First-principles data

At the r2SCAN+D4 level, BaHgS2 in Pmc2_1, no. 26 shows an energy of formation of -1.40 eV per atom. At the r2SCAN+rVV10, corrected for spin-orbit coupling level, BiCu3O2(SeO3)2Cl francisite shows an energy of formation of -0.94 eV per atom. According to rev-vdW-DF2, potassium iodide (KI) in Fm-3m, no. 225 has an energy of formation of -1.52 eV per atom. In experiments on it, the formation enthalpy is -330 kJ/mol (298 K, thermochemical table). According to vdW-DF2, Na3Sn2ClF6 in R-3c, no. 167 has an energy of formation of -2.65 eV per atom. According to HSEsol, rock salt caesium hydride has an energy of formation of -0.22 eV per atom. When it is measured, the formation enthalpy is -54.2 kJ/mol (rock-salt, 298 K). At the HSE06+D3 level, C15 LuFe2 shows an energy of formation of 0.03 eV per atom. According to revTPSS, rock salt uranium(II) oxide has an energy of formation of -2.28 eV per atom. According to AM05, terbium tetraboride (TbB4) in P4/mbm, no. 127 has an energy of formation of -0.62 eV per atom. According to LDA, tetragonal BaO2 in I4/mmm has an energy of formation of -2.25 eV per atom. In experiments on it, the formation enthalpy is -629.7 kJ/mol (298 K). At the r2SCAN level, YbP in Fm-3m shows an energy of formation of -1.44 eV per atom. At the vdW-DF2 level, C15 TaCo2 in Fd-3m, no. 227 shows an energy of formation of -0.19 eV per atom. At the r2SCAN+rVV10 level, Ba2B10O17 in P-1, no. 2 shows an energy of formation of -2.81 eV per atom. At the BLYP level, MgTe2O5 in Pbcn, no. 60 shows an energy of formation of -1.51 eV per atom. According to HSEsol, BaAg2SnS4 in I222, no. 23 has an energy of formation of -0.90 eV per atom. At the vdW-DF-cx level, C14 HfAl2 shows an energy of formation of -0.44 eV per atom. At the revPBE level, gadolinium dicarbide (GdC2) in I4/mmm, no. 139 shows an energy of formation of -0.17 eV per atom. In the lab, it shows a formation enthalpy of -25 kcal/mol, or -0.361 eV/atom (298 K). According to r2SCAN+rVV10, corrected for spin-orbit coupling, IrSe2 in Pnma has an energy of formation of -0.41 eV per atom. According to r2SCAN, β-plumbic oxide has an energy of formation of -0.96 eV per atom. In experiments on it, the formation enthalpy is -66.12 kcal/mol (β, 298 K). At the HSEsol level, gallium(III) fluoride (GaF3) in R-3c, no. 167 shows an energy of formation of -2.82 eV per atom. As measured, it has a formation enthalpy of -278 kcal/mol (single crystal, 298 K). At the HSE06 level, KAg2PS4 in I-42m, no. 121 shows an energy of formation of -0.58 eV per atom. According to r2SCAN-L, TaPt3 in P2_1/m, no. 11 has an energy of formation of -0.70 eV per atom. At the MS2 level, D024 TiPd3 in P6_3/mmc, no. 194 shows an energy of formation of -0.68 eV per atom. In the lab, it shows a formation enthalpy of -260 kJ/mol (powder, direct synthesis calorimetry). At the PBEsol level, GdNi in Cmcm, no. 63 shows an energy of formation of -0.39 eV per atom. In the lab, it shows a formation enthalpy of -60 kJ/mol (by direct synthesis calorimetry). At the PET-OMATPES (a learned potential that was trained on r2SCAN), at its own relaxed structure and not DFT's level, CoB in Pnma shows an energy of formation of -0.31 eV per atom.